[DFT (r2SCAN)] Fe5Si3 (P4/mmm), (110) surface: surface formation energy = 1.52 J/m2
[DFT (r2SCAN)] Fe3H (I4/mmm): formation energy per atom = 0.03 eV atom⁻¹
[r²SCAN+U] Mg2Mn2VO5 (Immm): density = 4.74 g/cm^3, energy above the convex hull of competing phases = 42 meV/atom
[r²SCAN+rVV10] Hg3Cd2Te5 (C2): mean atomic volume = 34.7 Å³/atom
[DFT (r2SCAN)] Mg4TaN4 (R-3m): density = 4.67 g/cm^3, energy above the convex hull of competing phases = 188 meV/atom, crystal binding energy relative to isolated atoms = 4.72 eV atom⁻¹, DOS(E_F) = 0.08 per eV per atom
[LAK] Sr2Mg3ZnP4 (C2/m): net magnetic moment μ = 0.00 μB per atom
[DFT (r2SCAN)] MgTa (Cmme): mean atomic volume = 19.6 Å³/atom
[DFT (r2SCAN)] BaCO3 (Cmcm): mean atomic volume = 14.2 Å³/atom; vs measured: BaCO3 (Pnma): volume = 15.19 Å³/atom (diffraction)
[DFT (r2SCAN)] Ti4MnGa3 (P4/mmm): rigidity modulus = 49 GPa, Young's modulus = 127 GPa
[DFT (r2SCAN)] Rh4GeTe3 (Cmcm): mean atomic volume = 18.9 Å³/atom
[DFT (r2SCAN)] AlTi2N3 (P6_3mc): formation energy per atom = -1.71 eV atom⁻¹
[DFT (r2SCAN)] ScPd2Ga (Fm-3m): bulk modulus B = 142 GPa
[r²SCAN+rVV10] Sm5Th3Sb8 (R-3m): density = 7.98 g/cm^3, energy above the convex hull of competing phases = 0 meV/atom, DOS(E_F) = 0.39 per eV per atom
[r²SCAN+rVV10] Na2MgF4 (I4/mmm): formation energy per atom = -3.32 eV atom⁻¹
[DFT (r2SCAN)] MnTe2 (manganese ditelluride) (Fd-3m): mean atomic volume = 28.0 Å³/atom; vs measured: MnTe2 (Pa-3): volume = 27.89 Å³/atom (diffraction)
[r²SCAN+U] ZnNi2GeO5 (P2_1/m): net magnetic moment μ = 0.00 μB per atom
[r²SCAN+rVV10] ZrNbMoS5 (P3m1): mean atomic volume = 18.7 Å³/atom
[DFT (r2SCAN)] Hf2CuSi3 (P63/mmc): formation energy per atom = -0.39 eV atom⁻¹
[r²SCAN+rVV10] SrSnN2 (R-3m): density = 6.80 g/cm^3, energy above the convex hull of competing phases = 61 meV/atom, crystal binding energy relative to isolated atoms = 4.26 eV atom⁻¹
[DFT (r2SCAN)] Mn2AlGe (I4/mmm), (312) surface: surface formation energy = 1.31 J/m2
[r²SCAN+D4] BiSb (bismuth antimonide) (Pmma), (012) surface: surface formation energy = 0.40 J/m2
[r²SCAN+rVV10] Co2Zn (P-3m1), (01-11) surface: surface formation energy = 2.03 J/m2
[r²SCAN+rVV10] Bi2FeTe5 (C2/m): formation energy per atom = -0.12 eV atom⁻¹
[DFT (r2SCAN)] KLaGe (Pnma): formation energy per atom = -0.51 eV atom⁻¹